DFT results

According to DFT-PBE, V$_{7}$Cr$_{2}$B$_{2}$C$_{7}$ (Cmmm) has a heat of formation of -0.49 eV/atom. According to DFT-r2SCAN, β-TaON (P2$_{1}$/c) has a heat of formation of -2.18 eV/atom. According to r2SCAN+rVV10, CsInBr4 (Cmc21) has a V/N of 36.2 A^3/atom. At the DFT-PBEsol level, intermetallic LaHgCd (P6$_{3}$/mmc) shows a computed energy gap of 0.00 eV. Experimentally, K2NaAlF6 (Fm-3m) has a density of 3.002 g/cm³ (elpasolite, calculated from X-ray cell). According to r2SCAN0, K2NaAlF6 (Fm-3m) has a computed minimum direct band gap of 10.97 eV, a volumetric mass density of 3.10 g/cm3 and a signed distance to the hull of all other phases (positive above) of -48 meV atom⁻¹. According to DFT-r2SCAN, Th$_{4}$Mn$_{6}$Ge$_{4}$C$_{3}$ (C2/m) has a maximum on-site magnetic moment of 2.96 μ_B, a magnetisation μ$_{0M}$ of 0.00 T, an absolute value of the spin polarization at E$_{F}$ of 0.0 % and a min(E$_{non}$-FM) − E$_{FM}$ of -236 meV per magnetic atom. Experimentally, YCo3 (R-3m) has a volume of 14.77 Å³/atom (diffraction). According to DFT-r2SCAN, YCo3 (Cmcm) has a V/N of 15.6 A^3/atom. According to r2SCAN+U, sodium manganese iron oxide (NaMnFeO$_{3}$) (C222) has a V/N of 13.2 A^3/atom. At the r2SCAN+rVV10 level, K2ThF6 (P-62m) shows a magnetic moment of 0.00 μB per atom. According to DFT-r2SCAN, intermetallic Ca$_{4}$LaRu (C2/c) has a volumetric mass density of 2.98 g/cm3, a cohesive energy of the solid of 3.20 eV/atom and a N(E$_{F}$) of 0.823 per eV per atom. According to DFT-r2SCAN, intermetallic Ce$_{2}$Mn$_{2}$Cu$_{6}$Zn$_{9}$ (R-3m) has a magnetic moment of 0.00 μB per atom. At the DFT-r2SCAN level, lithium chromium oxide (LiCr$_{2}$O$_{4}$) (Imma) shows a V/N of 9.6 A^3/atom.